[PBEsol+D3] PH₂F₃ in Cmcm, pressurized to 1.5 GPa: calculated minimum direct energy gap = 5.647 eV
[vdW-DF] BiSbSTeSe in Cm, (100)-plane biaxial strain: +2%: calculated minimum direct energy gap = 0.345 eV
[HSE] cubic antiperovskite Ca₃GeO in Pm3̄m, +1.5% strain along the [001] axis, no transverse cell relaxation: calculated minimum direct energy gap = 0.445 eV, strain energy per atom = 1.908 meV atom⁻¹, σ (uniaxial, tension positive) = 1.900 GPa; vs experimental value: Ca3GeO (Imma): optical gap = 0.8 eV (from a Tauc plot for a direct gap, at room temperature, by diffuse reflectance, on a pressed powder)
[TASK] AuNO₂F₆ in P2/m, pressurized to 1 GPa: calculated minimum direct energy gap = 2.578 eV
[rVV10] ordered In₀.₂₅Al₀.₂₅Ga₀.₅Te₀.₂₅Se₀.₇₅ in Cm, ε_biax = +1.6% in the (100) plane, all other strains zero: calculated minimum direct energy gap = 0.275 eV
[RS-DDH] SrTiF₆ (strontium fluorotitanate) in R3̄m: calculated minimum direct energy gap = 9.119 eV
[r2SCAN+D3(BJ)] tetragonal silver indium disulfide: calculated minimum direct energy gap = 0.838 eV; vs experimental value: band gap = 1.9 eV (chalcopyrite, 298 K, low-temperature form)
[HSE] ordered Ge₀.₂₅Si₀.₇₅O₂ in C2/m, cell parameters taken from SnSi₃O₈: calculated minimum direct energy gap = 4.850 eV
[PBE0-1/3] AlVO₄ (aluminium orthovanadate) in F4̄3m: calculated minimum direct energy gap = 6.925 eV
[AM05] ordered Cd₀.₂₅Zn₀.₇₅Te₀.₂₅Se₀.₇₅ in Pm: calculated minimum direct energy gap = 0.793 eV
[r²SCAN] MgAg₂SnS₄ in P4̄2m, (001)-plane biaxial strain: -1%: calculated minimum direct energy gap = 0.962 eV
[HSE] Cu₂GeS₂Se in Imm2, (001)-plane biaxial strain: -0.5% (remark: doubtful): calculated minimum direct energy gap = 0.777 eV
[GLLB-SC] TiSe2Cl2 in P-1, on the lattice of ZrSe2Cl2: calculated minimum direct energy gap = 1.496 eV
[r²SCAN] NaY₂AgSe₄ in P2/m, pressurized to 3 GPa: calculated minimum direct energy gap = 2.256 eV
[AM05] Mg₂ZnO₃ in Cc: calculated minimum direct energy gap = 2.488 eV
[DD-PBE0] ordered K₀.₅Na₀.₅NbO₃ in Pm, (001)-plane biaxial strain: -2.25%: calculated minimum direct energy gap = 4.659 eV